First-principles data

When W3MoSeTe7 (P3m1) is calculated with hybrid DFT (HSE06), the theoretical largest energy gap near the Fermi level is 1.022 eV and the theoretical HOMO-LUMO gap is 1.022 eV.
We ran DFT (r2SCAN) on Pb substituting for As in Ag2InAsTe4 (I-4) (1 in 4) (remark: doubtful) and found that its theoretical largest energy gap near the Fermi level is 0.381 eV.
We ran AK13 on a neutral lead vacancy (V_Pb) (site 1 of 2) in Pb3SnS4 (Pmn21, orthorhombic) (32-atom cell) and found that its theoretical largest energy gap near the Fermi level is 1.048 eV and its theoretical HOMO-LUMO gap is 1.048 eV.
When the neutral zinc self-interstitial (Zn_i) in Zn6S5Se (C222, orthorhombic) (24-atom cell) is calculated with PBEsol+D3, the theoretical largest energy gap near the Fermi level is 1.121 eV and the theoretical HOMO-LUMO gap is 1.121 eV.
When InGaS3 (P61, hexagonal) is calculated with DD-RSH-CAM, the theoretical largest energy gap near the Fermi level is 3.666 eV and the theoretical HOMO-LUMO gap is 3.666 eV. In the lab, it shows a band gap of 2.73 eV (imaging spectroscopic ellipsometry).
When a neutral iodine vacancy (V_I) (site 2 of 2) in a sheet of ZrI2 (36-atom cell) is calculated with sX-LDA (remark: doubtful), the theoretical largest energy gap near the Fermi level is 0.307 eV and the theoretical HOMO-LUMO gap is 0.307 eV.
We ran hybrid DFT (HSE06) on substitutional gallium on the germanium site (Ga_Ge) in SrZrGe2O7 (C2, monoclinic) (1 in 6) and found that its theoretical largest energy gap near the Fermi level is 3.651 eV, its theoretical HOMO-LUMO gap is 2.123 eV, its cell spin magnetic moment is 1 μ_B and its maximum atom-resolved spin moment is 0.789 μ_B.
We ran hybrid DFT (HSE06) on substitutional bromine on the selenium site (Br_Se) in RuAsSe (P21/c, monoclinic) (1 in 12) and found that its theoretical largest energy gap near the Fermi level is 0.814 eV, its theoretical HOMO-LUMO gap is 0.814 eV, its cell spin magnetic moment is 1 μ_B and its maximum atom-resolved spin moment is 0.369 μ_B.